Computed values

Q: What does HSE03 give for Sb at the S position in a sheet of MoS2 (with 7.14% antimony)?
A: The theoretical largest Eg near the Fermi energy is 1.764 eV, the theoretical occupied-unoccupied gap is 0.000 eV, the cell spin magnetic moment is 1 Bohr magnetons and the maximum local spin moment is 0.165 Bohr magnetons.

Q: What does PBEsol give for Mg3B2O6 [No. 58]?
A: The theoretical largest Eg near the Fermi energy is 5.296 eV and the theoretical occupied-unoccupied gap is 5.296 eV.

Q: What does PBEsol0 give for Al at the In position in In2AsSb [No. 115] (site fraction 1/16)?
A: The theoretical largest Eg near the Fermi energy is 0.972 eV and the theoretical occupied-unoccupied gap is 0.972 eV.
As measured, InAs0.50Sb0.50 (alloy, zinc blende, F-43m) has a band gap of 0.11 eV (film, 5 K, magneto-infrared transmission).

Q: What does TPSS give for P at the O position in stishovite (SiO2) [No. 136] (site fraction 1/16)?
A: The theoretical largest Eg near the Fermi energy is 1.478 eV and the theoretical occupied-unoccupied gap is 1.478 eV.
In experiments on undoped SiO2 (P42/mnm), the optical gap is 8.75 eV (single crystal, 290 K, optical absorption threshold).

Q: What does r2SCAN give for a neutral S self-interstitial in tetragonal SiS2 [No. 122] (supercell of 24 atoms)?
A: The theoretical largest Eg near the Fermi energy is 2.638 eV and the theoretical occupied-unoccupied gap is 2.638 eV.

Q: What does r2SCAN give for Hf at the Nb position in NbN [No. 109] (site fraction 1/18)?
A: The theoretical largest Eg near the Fermi energy is 0.521 eV and the theoretical occupied-unoccupied gap is 0.000 eV.
When undoped NbN (δ, cubic, Fm-3m) is measured, the band gap is 0 eV (a metal, no gap).

Q: What does HSE06@PBE give for defect chalcopyrite CdAl2S4 [I-4]?
A: The theoretical largest Eg near the Fermi energy is 3.989 eV and the theoretical occupied-unoccupied gap is 3.989 eV.
In the lab, it shows a band gap of 3.94 eV (single crystal, 85 K, transmittance and reflectance).

Task: estimate the SCAN result for In substituting for Ga (site 1 of 6) in Ga6PAs5 [P3m1] (1 in 18).
Answer: theoretical largest Eg near the Fermi energy 0.796 eV and theoretical occupied-unoccupied gap 0.796 eV

Q: What does WC give for Al substituting for Cd in CdZn2S3 [P3m1] (1 in 4)?
A: The theoretical largest Eg near the Fermi energy is 1.817 eV and the theoretical occupied-unoccupied gap is 0.000 eV.

Task: estimate the revTPSS result for a neutral Ge vacancy in Zr3Ge3N8 [R3] (28-atom cell).
Answer: theoretical largest Eg near the Fermi energy 1.022 eV and theoretical occupied-unoccupied gap 0.273 eV

Task: estimate the r2SCAN+rVV10 result for Sr2SnS4 [No. 40].
Answer: theoretical largest Eg near the Fermi energy 2.905 eV and theoretical occupied-unoccupied gap 2.905 eV

Task: estimate the HSE06 result for Sb at the W position (next to 3 S, 2 Se and 1 Te) in W5S4Se2Te4 [No. 8] (with 10% antimony).
Answer: theoretical largest Eg near the Fermi energy 0.307 eV, theoretical occupied-unoccupied gap 0.307 eV, cell spin magnetic moment 1 Bohr magnetons and maximum local spin moment 0.347 Bohr magnetons

Q: What does PBE+D3(BJ) give for Sb at the S position (site 1 of 2) in MoSeS [No. 164] (site fraction 1/12)?
A: The theoretical largest Eg near the Fermi energy is 0.307 eV and the theoretical occupied-unoccupied gap is 0.000 eV.
When MoSeS (P3m1) is measured, the optical gap is 1.78 eV (film, 1 layer, 0 K, photoluminescence of the neutral exciton).

Q: What does HSE06@PBE give for a neutral Hf interstitial in HfO2 [P42/nmc] (48-atom cell)?
A: The theoretical largest Eg near the Fermi energy is 3.804 eV and the theoretical occupied-unoccupied gap is 1.608 eV.
Experimentally, undoped HfO2 (amorphous) has a band gap of 5.7 eV (electron energy loss spectroscopy).

Task: estimate the PBE result for ZnTe [F-43m].
Answer: theoretical largest Eg near the Fermi energy 1.072 eV and theoretical occupied-unoccupied gap 1.072 eV
Experimentally, it has a band gap of 2.25 eV (zinc blende).

Q: What does LDA give for neutral antisite Cl on the I sublattice (site 2 of 3) in Ag4ClI3 [No. 156] (supercell of 32 atoms)?
A: The theoretical largest Eg near the Fermi energy is 0.948 eV and the theoretical occupied-unoccupied gap is 0.948 eV.

Q: What does PBE give for CuAg3Cl4 [P-43m]?
A: The theoretical largest Eg near the Fermi energy is 0.475 eV and the theoretical occupied-unoccupied gap is 0.475 eV.

Q: What does HSE06 give for a neutral Mo-on-W antisite in WMoSe2Te2 [P-6m2] (24-atom cell) (remark: doubtful: the step to a band edge, which was taken from another method's bands, may not hold here)?
A: The theoretical largest Eg near the Fermi energy is 1.163 eV and the theoretical occupied-unoccupied gap is 1.163 eV.

Task: estimate the HSE06 result for neutral antisite As on the Sb sublattice (site 3 of 3) in Al7As4Sb3 [No. 160] (supercell of 42 atoms).
Answer: theoretical largest Eg near the Fermi energy 1.269 eV and theoretical occupied-unoccupied gap 1.269 eV
Measurements on Al7As4Sb3 (alloy, F-43m) find a band gap of 1.64 eV (film, photocurrent spectrum).

Q: What does LDA give for a neutral missing Sn atom (site 3 of 3) in MgSn3O4 [No. 11] (supercell of 32 atoms)?
A: The theoretical largest Eg near the Fermi energy is 0.577 eV and the theoretical occupied-unoccupied gap is 0.000 eV.

Task: estimate the PBE result for w-BN.
Answer: theoretical largest Eg near the Fermi energy 5.185 eV and theoretical occupied-unoccupied gap 5.185 eV
In the lab, BN (hexagonal (α-BN), P63/mmc) shows a band gap of 6.0 eV (approximate).

Q: What does LDA give for S at the P position in CdPSe3 [No. 148] (with 12.5% sulfur) (remark: doubtful: the moment doesn't fit the electron count, so bands are partly filled on this k-mesh)?
A: The theoretical largest Eg near the Fermi energy is 0.471 eV and the theoretical occupied-unoccupied gap is 0.000 eV.
Measurements on undoped CdPSe3 (rhombohedral, R-3) find a band gap of 2.28 eV.

Task: estimate the PBEsol result for a neutral Se self-interstitial in Se [No. 152] (supercell of 27 atoms).
Answer: theoretical largest Eg near the Fermi energy 0.311 eV and theoretical occupied-unoccupied gap 0.311 eV
Measurements on undoped Se (P3121) find a band gap of 1.8 eV (298 K).

Task: estimate the HSE03 result for a neutral Ti self-interstitial in HfTi3O8 [No. 21] (supercell of 36 atoms).
Answer: theoretical largest Eg near the Fermi energy 3.431 eV and theoretical occupied-unoccupied gap 0.338 eV